First-principles data

InTe (P-6m2) by PBE0@PBE -> calculated Eg^dir 1.339 eV [expt.: InTe (I4/mcm): band gap 0.22 eV (polycrystal, optical absorption)]
ordered InP0.5As0.5 (P-4m2) by hybrid DFT (HSE06) -> calculated Eg^dir 0.907 eV
ordered MoS0.25Se1.75 (P3m1), under biaxial strain of -0.5% in the (0001) plane by PBE+D3(BJ) -> calculated Eg^dir 1.065 eV
fluorite CdF2, under biaxial strain of -1.2% in the (001) plane by DFT-PBEsol -> calculated Eg^dir 3.413 eV [expt.: unstrained CdF2 (Fm-3m): smallest direct gap 8.7 eV]
gallium phosphide GaP, fixed GaAs cell by GW (G0W0@PBE) -> calculated Eg^dir 1.133 eV [expt.: unstrained GaP (zincblende, F-43m): smallest direct gap 2.89 eV (0 K)]
2H-WSe2 by GW (G0W0@PBE) (remark: doubtful) -> calculated Eg^dir 2.036 eV [expt.: smallest direct gap 1.78 eV (2H, single crystal, 117 K, A exciton series limit, n = 2 to 5, thickness above 200 nm, exciton absorption series)]
bismuth aluminum oxide Bi2Al4O9 (Pbam) by HSE06@PBE -> calculated Eg^dir 3.987 eV
Sb2Te3 (Pnma) by HSE06@PBE -> calculated Eg^dir 0.778 eV